DFT results

When orthorhombic V12CoGe3 in Pmmm, no. 47 is calculated with r2SCAN, the electrons per atom (filled shells, V 3d) is 4.0, the band centre from the Fermi level (filled shells, V 3d) is -1.65 eV, the electrons per atom (filled shells, Co 3d) is 7.8, the band centre from the Fermi level (filled shells, Co 3d) is -2.39 eV, the electrons per atom (filled shells, Ge 4s) is 1.3 and the band centre from the Fermi level (filled shells, Ge 4s) is -9.76 eV. We ran r2SCAN+U on monoclinic LaCuMgFeO6 in Pc, no. 7 and found that its bulk modulus is 127 GPa. We ran r2SCAN+U on pyrochlore Yb2V2O7 and found that its magnetic moment is 0.00 μB/atom. Experimentally, it has a net moment of 0.482 μB/atom (give or take 0.1, at 4.2 K, by bulk magnetic measurements). We ran r2SCAN on monoclinic Hf4N3 in C2/m, no. 12 and found that its mean Bader charge (Hf) is 1.45 e and its mean Bader charge (N) is -1.93 e. When monoclinic La8In in C2/m, no. 12 is calculated with r2SCAN, the plasma frequency is 2.77 eV, the rms Fermi velocity is 2.83 ×10⁵ m/s, the resistivity times mean free path is 19.3 ×10⁻¹⁶ Ω m², the lowest plasma frequency is 2.57 eV, the highest plasma frequency is 2.89 eV and the resistivity times mean free path along best axis is 18.0 ×10⁻¹⁶ Ω m². We ran r2SCAN on orthorhombic Sr2PtSi3 in Fmmm, no. 69 and found that its states at the Fermi level per eV per atom of its element (Sr 4d) is 0.32, its states at the Fermi level per eV per atom of its element (Pt 5d) is 0.24 and its states at the Fermi level per eV per atom of its element (Si 3p) is 0.35. We ran r2SCAN+rVV10 on tetragonal Cs3Pb2I5Cl2 in I4/mmm, no. 139 and found that its field gradient Vzz (Pb) is -3.63 ×10²¹ V/m², its field gradient's asymmetry (Pb) is 0.00, its field gradient Vzz (Cl) is 6.32 ×10²¹ V/m², its field gradient's asymmetry (Cl) is 0.00, its quadrupole coupling size (Cl) is 12.5 MHz and its highest NQR line (Cl) is 6.25 MHz. When rhombohedral Sc4PtCu2Al in R-3m, no. 166 is calculated with r2SCAN, the absorption of a small sphere in water (400 to 700 nm) is 21 μm²/μm³ and the absorption of a small sphere in water (700 to 1350 nm) is 7.4 μm²/μm³.